Calculated properties

G₀W₀@r2SCAN run on thiogallate-type CdAl2S4 finished: lowest direct r2SCAN+G0W0 bandgap = 4.72 eV, energy difference between the lowest direct and fundamental quasiparticle gaps (G₀W₀, r²SCAN starting point) = 0.05 eV [lab value: band gap 4.2 eV (tetragonal, approximate)]
G₀W₀@r2SCAN run on SnSi3S8 in P1, start: r²SCAN finished: lowest direct r2SCAN+G0W0 bandgap = 4.26 eV, energy difference between the lowest direct and fundamental quasiparticle gaps (G₀W₀, r²SCAN starting point) = 0.05 eV
G₀W₀@r2SCAN run on SiO2N in Fdd2 finished: lowest direct r2SCAN+G0W0 bandgap = 10.82 eV, energy difference between the lowest direct and fundamental quasiparticle gaps (G₀W₀, r²SCAN starting point) = 0.00 eV
G₀W₀@r2SCAN run on LiHSO4 in P1 finished: lowest direct r2SCAN+G0W0 bandgap = 10.25 eV, energy difference between the lowest direct and fundamental quasiparticle gaps (G₀W₀, r²SCAN starting point) = 0.47 eV
G₀W₀@r2SCAN run on BeP2O6 in C2 finished: lowest direct r2SCAN+G0W0 bandgap = 10.29 eV, energy difference between the lowest direct and fundamental quasiparticle gaps (G₀W₀, r²SCAN starting point) = 0.31 eV
G₀W₀@r2SCAN run on barium praseodymium niobium oxide Ba2PrNbO6 in R-3 (remark: 4f levels left out) finished: lowest direct r2SCAN+G0W0 bandgap = 5.06 eV, energy difference between the lowest direct and fundamental quasiparticle gaps (G₀W₀, r²SCAN starting point) = 0.00 eV
G₀W₀@r2SCAN run on cubic perovskite CsCaF3 in Pm-3m, start: r²SCAN finished: lowest direct r2SCAN+G0W0 bandgap = 11.40 eV, energy difference between the lowest direct and fundamental quasiparticle gaps (G₀W₀, r²SCAN starting point) = 0.00 eV
G₀W₀@r2SCAN run on Mg3SbN in Pm-3m, start: r²SCAN finished: lowest direct r2SCAN+G0W0 bandgap = 1.85 eV, energy difference between the lowest direct and fundamental quasiparticle gaps (G₀W₀, r²SCAN starting point) = 0.12 eV [lab value: Mg3SbN (Pm-3m): smallest direct gap 1.3 eV (film, 295 K, optical absorption onset)]
G₀W₀@r2SCAN run on cesium tin fluoride CsSnF3 in R3m finished: lowest direct r2SCAN+G0W0 bandgap = 5.90 eV, energy difference between the lowest direct and fundamental quasiparticle gaps (G₀W₀, r²SCAN starting point) = 0.00 eV
G₀W₀@r2SCAN run on rubidium indium hydride RbInH2 in Pmma finished: lowest direct r2SCAN+G0W0 bandgap = 1.78 eV, energy difference between the lowest direct and fundamental quasiparticle gaps (G₀W₀, r²SCAN starting point) = 0.00 eV
G₀W₀@r2SCAN run on LiBePO4 in P2_1/c finished: lowest direct r2SCAN+G0W0 bandgap = 10.13 eV, energy difference between the lowest direct and fundamental quasiparticle gaps (G₀W₀, r²SCAN starting point) = 0.00 eV
G₀W₀@r2SCAN run on NaYS2 in R-3m, start: r²SCAN finished: lowest direct r2SCAN+G0W0 bandgap = 4.88 eV, energy difference between the lowest direct and fundamental quasiparticle gaps (G₀W₀, r²SCAN starting point) = 0.90 eV
G₀W₀@r2SCAN run on calcium rhodium niobium oxide Ca2RhNbO6 in P2_1/m, start: r²SCAN finished: lowest direct r2SCAN+G0W0 bandgap = 1.71 eV, energy difference between the lowest direct and fundamental quasiparticle gaps (G₀W₀, r²SCAN starting point) = 0.02 eV
G₀W₀@r2SCAN run on elpasolite Cs2KCoF6 finished: lowest direct r2SCAN+G0W0 bandgap = 5.71 eV, energy difference between the lowest direct and fundamental quasiparticle gaps (G₀W₀, r²SCAN starting point) = 0.00 eV
G₀W₀@r2SCAN run on indium aluminum nitride In3AlN4 in Pmn2_1, start: r²SCAN finished: lowest direct r2SCAN+G0W0 bandgap = 1.75 eV, energy difference between the lowest direct and fundamental quasiparticle gaps (G₀W₀, r²SCAN starting point) = 0.00 eV
G₀W₀@r2SCAN run on CsAsF6 in R-3m finished: lowest direct r2SCAN+G0W0 bandgap = 11.24 eV, energy difference between the lowest direct and fundamental quasiparticle gaps (G₀W₀, r²SCAN starting point) = 0.00 eV